scandium indium aluminum nitride (Sc<sub>3</sub>In<sub>3</sub>Al<sub>2</sub>N<sub>8</sub>) (P3m1, no. 156) by hybrid DFT (HSE06) → theoretical widest gap near the Fermi level 2.780 eV, theoretical gap between filled and empty levels 2.780 eV
scheelite zirconium germanate, substitutional zinc on the zirconium site (ZnZr), 1 in 8 by hybrid DFT (HSE06) → theoretical widest gap near the Fermi level 4.931 eV, theoretical gap between filled and empty levels 0.110 eV, net spin moment of the cell 2 μB, largest spin moment on one atom 0.250 μB
Hf<sub>2</sub>Ti<sub>2</sub>S<sub>5</sub>Se<sub>3</sub> (P3m1, no. 156), substitutional niobium on the hafnium site (NbHf) (site 1 of 2), 1 in 8 by HSE06+D3(BJ) (remark: doubtful: a missing or small moment may come from starting with too little spin, or none) → theoretical widest gap near the Fermi level 0.202 eV, theoretical gap between filled and empty levels 0.000 eV
lithium copper bromide (Li<sub>4</sub>CuBr<sub>5</sub>) (R3m, no. 160), substitutional chlorine on the bromine site (ClBr) (site 3 of 5), 1 in 15 by HSE03 → theoretical widest gap near the Fermi level 3.139 eV, theoretical gap between filled and empty levels 3.139 eV
Na<sub>2</sub>BeGeSe<sub>4</sub> (I-4, no. 82) by hybrid DFT (HSE06) → theoretical widest gap near the Fermi level 2.983 eV, theoretical gap between filled and empty levels 2.983 eV
NaPb<sub>2</sub>O<sub>6</sub>I (P2<sub>1</sub>/c, no. 14), substitutional sulfur on the oxygen site (SO) (site 3 of 3), 1 in 24 by GW (G₀W₀@r2SCAN) → theoretical widest gap near the Fermi level 4.303 eV, theoretical gap between filled and empty levels 4.303 eV
Ba<sub>2</sub>HgPSb (P-1, no. 2), neutral mercury monovacancy (VHg), 30-atom cell by GW (G₀W₀@PBEsol) → theoretical widest gap near the Fermi level 0.906 eV, theoretical gap between filled and empty levels 0.906 eV
tantalum tungsten molybdenum sulfide (Ta<sub>2</sub>W<sub>2</sub>MoS<sub>10</sub>), neutral sulfur monovacancy (VS) (next to 1 Ta and 2 W) in a sheet, 30-atom cell by rev-vdW-DF2 → theoretical widest gap near the Fermi level 0.691 eV, theoretical gap between filled and empty levels 0.115 eV
yttrium orthovanadate (I4<sub>1</sub>/amd, no. 141), substitutional germanium on the oxygen site (Ge<sub>O</sub>), 1 in 24 by hybrid DFT (HSE06) → theoretical widest gap near the Fermi level 1.661 eV, theoretical gap between filled and empty levels 1.661 eV, net spin moment of the cell 2 μB, largest spin moment on one atom 0.740 μB; vs measured: undoped YVO4 (zircon, I41/amd): band gap 3.8 eV (single crystal, optical absorption and reflectance)
gallium telluride (Ga<sub>7</sub>Te<sub>10</sub>) (R32, no. 155), substitutional gold on the gallium site (AuGa) (site 1 of 3), 1 in 14 by hybrid DFT (HSE06) → theoretical widest gap near the Fermi level 0.872 eV, largest spin moment on one atom 0.157 μB
GeBi<sub>4</sub>Te<sub>7</sub> (P-3m1, no. 164) by HISS → theoretical widest gap near the Fermi level 1.104 eV, theoretical gap between filled and empty levels 1.104 eV; vs measured: band gap 0.21 eV (powder, temperature dependence of resistivity in the intrinsic region)
Na5MoNO4 (Cmcm), P substituting for N, 1 in 4 by hybrid DFT (HSE06) → theoretical widest gap near the Fermi level 3.236 eV, theoretical gap between filled and empty levels 3.236 eV
sodium calcium lanthanum fluoride (NaCaLaF<sub>6</sub>) (P3, no. 143) by r2SCAN+rVV10 → theoretical widest gap near the Fermi level 7.501 eV, theoretical gap between filled and empty levels 7.501 eV
indium gallium arsenide (InGa<sub>6</sub>As<sub>7</sub>) (R3, no. 146), substitutional bismuth on the arsenic site (BiAs) (site 2 of 3), 1 in 14 by B1WC → theoretical widest gap near the Fermi level 0.785 eV, theoretical gap between filled and empty levels 0.785 eV
MgZn2SeTe2 (P3m1) by DFT (r2SCAN) → theoretical widest gap near the Fermi level 1.071 eV, theoretical gap between filled and empty levels 1.071 eV
SnZnO2 (Pm) by DSH → theoretical widest gap near the Fermi level 2.163 eV, theoretical gap between filled and empty levels 2.163 eV